DFT results

- dicalcium stannide (space group P6_3/mmc, hexagonal): PBE+SOC electronic DOS in a window of about ±0.2 eV centered on the Fermi energy 0.123 states/eV per atom
- ZrSiO4 (space group P-4m2): rSCAN calculated bandgap energy 2.84 eV [measured: ZrSiO4 (phase not stated): band gap = 6.5 eV]
- TaV2W3 (space group Cmmm, orthorhombic), -0.75% uniaxial strain along [100]: PET-OMat-S (machine-learned potential) strain energy 0.650 meV atom⁻¹, uniaxial tensile stress (negative in compression) -1.775 GPa
- ordered Ge0.25Si0.75 (space group Fmm2, orthorhombic), on the lattice of SnSi3: PBEsol average nearest-neighbour interatomic distance 2.454 Å, average distance from the Ge site to its 4 nearest neighbors 2.506 Å
- AgCuAl (space group P3m1), at 9 GPa: r²SCAN electronic DOS in a window of about ±0.2 eV centered on the Fermi energy 0.280 states/eV per atom, average electron speed at the Fermi level 9.479 10⁵ m/s
- lead hafnate (space group I4/m, tetragonal): PBEsol cell volume per atom 16.6 Å³ per atom [measured: PbHfO3 (Pbam): volume = 14.10 Å³/atom (100 K, diffraction)]
- Nb3Mo3Co7 (space group R3m, rhombohedral), -2% uniaxial strain along [0001]: PBE calculated bandgap energy 0.00 eV
- In2F (space group P-3m1, trigonal): PBEsol electronic DOS in a window of about ±0.2 eV centered on the Fermi energy 0.257 states/eV per atom, average electron speed at the Fermi level 10.92 10⁵ m/s
- ordered Hf0.25Ti1.75N (space group Imm2, orthorhombic): PET-OMAD-S (machine-learned potential) (remark: without LO-TO splitting) highest phonon wavenumber at q = 0 (without LO–TO splitting) 645 cm^-1
- ferroelectric lithium tantalate, -1% biaxial strain in the (0001) plane: PBE strain energy 1.808 meV atom⁻¹, ⟨σ_∥⟩ (tension positive) -2.366 GPa
- ordered K0.4Na0.6Br (space group I4/mmm, tetragonal), on the lattice of K2Na3Cl5: PBEsol total (electronic + ionic) dielectric constant 5.4
- LiCaBi (space group F-43m, cubic): revPBE average electron effective mass 0.14 m0